First-principles data

rVV10 predicts that monoclinic Mo2S2SeTe [Cm] (-2% (100) biaxial strain) has a V/N of 20.4 A^3/atom.

HISS gives Zr2HgN [Cmcm] a V/N of 16.6 A^3/atom.

MACE-MPA-0 (machine-learned potential) predicts that Ti3TaO [Pm-3m] has a V/N of 14.4 A^3/atom.

DFT (LDA) gives Sn3GeO8 [R-3] a V/N of 10.2 A^3/atom.

r²SCAN+D3(BJ) predicts that trigonal IrSF [P3m1] (at a pressure of 6 GPa) has a V/N of 14.0 A^3/atom.

DFT-PBEsol predicts that monoclinic B3AsPSb [Cm] has a V/N of 14.1 A^3/atom.

r²SCAN+SOC gives orthorhombic IrRuCu2Al4 [Cmm2] a V/N of 13.2 A^3/atom.

DFT (LDA) gives monoclinic In4Al2NSbAs4 [Pm] (under uniaxial strain of +0.5% in the [100] direction) a V/N of 24.3 A^3/atom.

DFT (r2SCAN) predicts that cubic HfPdCuGa [F-43m] has a V/N of 15.4 A^3/atom.

r²SCAN+SOC gives rhombohedral Ag2HfCl6 [R-3] a V/N of 25.1 A^3/atom.

SOGGA11 gives tetragonal SrZnSn3 [I4mm] a V/N of 29.6 A^3/atom.

PET-MAD-S 1.6 (machine-learned potential) gives Cd3HgS2Te2 [P3m1] (at 6 GPa) a V/N of 27.2 A^3/atom.

DFT (r2SCAN) gives Sc4TiN4 [I4/m] a V/N of 12.3 A^3/atom.

DFT (LDA) predicts that cubic Li3Ga [Fm-3m] has a V/N of 14.6 A^3/atom.

DFT (r2SCAN) predicts that Ta5NbC2N4 [Amm2] has a V/N of 11.6 A^3/atom.

DFT (r2SCAN) gives monoclinic Mg2Zn2HfSnO8 [C2/m] a V/N of 11.6 A^3/atom.

r²SCAN+SOC predicts that trigonal Si2CGe [P3m1] has a V/N of 15.2 A^3/atom.

BEEF-vdW gives cubic Sr2TlTaO6 [Fm-3m] a V/N of 15.0 A^3/atom.

When SrP2O6 (P21/c) is measured, the volume is 13.76 Å³/atom (diffraction). SCAN+rVV10 gives trigonal strontium metaphosphate [P-31m] a V/N of 10.8 A^3/atom.

WC gives tetragonal CuIn2PS2 [I-4m2] a V/N of 22.7 A^3/atom.

MS-B86bl gives orthorhombic RhIrNi2Al4 [Pmm2] a V/N of 12.7 A^3/atom.

HSEsol gives IrNiSb [P4/nmm] a V/N of 14.8 A^3/atom.

In experiments on CaAgP (P-62m), the volume is 19.93 Å³/atom (diffraction). DFT (r2SCAN) gives CaAgP [P63/mmc] a V/N of 20.8 A^3/atom.

DFT-PBEsol predicts that tetragonal Ir3Si [P4/mmm] has a V/N of 13.5 A^3/atom.